WC gives In3Ga2P2As3 (R3m) (+0.5% biaxial strain in the (0001) plane) an average volume per atom of 25.6 Å3/atom.

SCAN gives Cd3Al (P4/mmm, tetragonal) an average volume per atom of 20.2 Å3/atom.

As measured, unstrained CoSe (P63/mmc) has a volume of 15.12 Å³/atom (diffraction). DFT-LDA predicts that cobalt(II) selenide (CoSe) (P63/mmc, hexagonal) (under uniaxial strain of -3.6% in the [0001] direction) has an average volume per atom of 13.5 Å3/atom.

In experiments on BaTiO3 (Amm2), the volume is 12.85 Å³/atom (diffraction). DFT (PBEsol) gives BaTiO3 (Amm2) an average volume per atom of 12.8 Å3/atom.

WC predicts that tin disulfide (SnS2) (Fd-3m, cubic) has an average volume per atom of 23.1 Å3/atom.

r2SCAN meta-GGA predicts that Ge2Sn (P-3m1, trigonal) has an average volume per atom of 26.9 Å3/atom.

MACE-MPA-0 (machine-learned potential) predicts that Ni2PAs (C2/m) (at 4 GPa) has an average volume per atom of 13.1 Å3/atom.

SevenNet-0 (machine-learned potential) predicts that ordered Sn0.2Ge0.4Si0.4 (Cm, monoclinic) (ε_biax = +0.5% in the (001) plane) has an average volume per atom of 24.5 Å3/atom.

DFT (PBE) gives CaMnSe3 (I4/m) (remark: not the ground state) an average volume per atom of 22.4 Å3/atom.

PET-OMat-S (machine-learned potential) predicts that Ga3PAs2 (I-4m2, tetragonal) has an average volume per atom of 22.8 Å3/atom.

DFT (PBEsol) predicts that ZrPt3Si3Ge (Pm, monoclinic) (at 8 GPa) has an average volume per atom of 15.0 Å3/atom.

In experiments on NiCrO4 (Cmcm), the volume is 11.51 Å³/atom (diffraction). DFT (PBEsol) gives nickel chromate (NiCrO4) (Cmcm, orthorhombic) an average volume per atom of 11.1 Å3/atom.

rev-vdW-DF2 gives Cd2Bi2Te5 (P-3m1, trigonal) (under uniaxial strain of +1.5% in the [1-100] direction) an average volume per atom of 33.9 Å3/atom.

DFT (PBE) predicts that ordered AlSb0.5As0.5 (R3m, rhombohedral) (ε_biax = -0.8% in the (0001) plane) has an average volume per atom of 26.5 Å3/atom.

PBE+D3(BJ) predicts that ordered WS1.25Se0.75 (P3m1, trigonal) (ε_biax = -3% in the (0001) plane) has an average volume per atom of 17.4 Å3/atom.

DFT (PBE) gives TaNbS5 (P21/m, monoclinic) an average volume per atom of 30.3 Å3/atom.